Computed values

rVV10 gives Zr$_{2}$S$_{2}$SeTe [#156] a cell volume per atom of 25.9 A^3/atom.

HSEsol+SOC gives ScPtPd$_{2}$ [#123] a cell volume per atom of 15.3 A^3/atom.

BEEF-vdW predicts that Mo$_{3}$S$_{3}$Se$_{2}$Te [#156] has a cell volume per atom of 21.6 A^3/atom.

PET-MAD-S 1.6 (machine-learned potential) predicts that TiNbAlC [#164] has a cell volume per atom of 14.2 A^3/atom.

PET-OMAD-S (machine-learned potential) gives TiGaSi [#63] a cell volume per atom of 14.7 A^3/atom.

PET-MAD-S 1.6 (machine-learned potential) predicts that Cd2Si2PSbAs2 [C2] (-1% uniaxial strain along [010]) has a cell volume per atom of 24.6 A^3/atom.

vdW-DF2 predicts that Ba$_{2}$CoAgC [#123] has a cell volume per atom of 27.1 A^3/atom.

LDA gives SrLu$_{2}$S$_{2}$H$_{4}$ [#139] (ε_[100] = +0.5%, uniaxial) a cell volume per atom of 13.7 A^3/atom.

PET-OMat-S (machine-learned potential) predicts that Ca$_{2}$VO$_{3}$ [#71] has a cell volume per atom of 12.9 A^3/atom.

PET-OMAD-S (machine-learned potential) predicts that double perovskite Sr$_{2}$AlTaO$_{6}$ (10 GPa) has a cell volume per atom of 11.2 A^3/atom.

LAK predicts that RbLiMg$_{3}$O$_{4}$ [#8] has a cell volume per atom of 12.8 A^3/atom.

rVV10 predicts that GeS2O8 [C2/m] has a cell volume per atom of 12.8 A^3/atom.

r2SCAN predicts that Ga$_{5}$PAs$_{2}$Sb$_{2}$ [#160] has a cell volume per atom of 24.6 A^3/atom.

PET-OMat-S (machine-learned potential) predicts that AgSbS [#62] has a cell volume per atom of 27.6 A^3/atom.

PET-MAD-S 1.6 (machine-learned potential) gives AlSb [#216] (ε_[110] = -1%, uniaxial) a cell volume per atom of 29.4 A^3/atom. In experiments on unstrained AlSb (F-43m), the volume is 28.86 Å³/atom (diffraction).

r2SCAN predicts that BN [#216] (ε_[111] = -1%, uniaxial) has a cell volume per atom of 5.8 A^3/atom. In the lab, unstrained BN (F-43m) shows a volume of 5.91 Å³/atom (diffraction).

LDA predicts that monoclinic Cu2SiS3 [Cc] has a cell volume per atom of 16.7 A^3/atom.

r2SCAN gives KYSe$_{2}$ [#166] a cell volume per atom of 29.1 A^3/atom.

r2SCAN gives Pt2AgZn [Pmmm] a cell volume per atom of 15.2 A^3/atom.

r²SCAN+SOC predicts that Ta$_{8}$Al [#139] has a cell volume per atom of 17.8 A^3/atom.

SCAN predicts that anti-Ruddlesden-Popper Ca4Sb2O [I4/mmm] has a cell volume per atom of 25.5 A^3/atom. When it is measured, the volume is 25.53 Å³/atom (diffraction).

vdW-DF-cx predicts that SeF$_{4}$ [#4] (remark: doubtful: it relaxed to a cell whose proportions differ from the given one's by over 8%) has a cell volume per atom of 14.0 A^3/atom.

SevenNet-l3i5 (machine-learned potential) gives MoPd$_{4}$ [#87] (+3% isotropic strain within the (001) plane) a cell volume per atom of 15.3 A^3/atom.

r2SCAN predicts that HfTi3Mo2Pt2 [I4mm] (+2.4% biaxial strain in the (110) plane) has a cell volume per atom of 16.6 A^3/atom.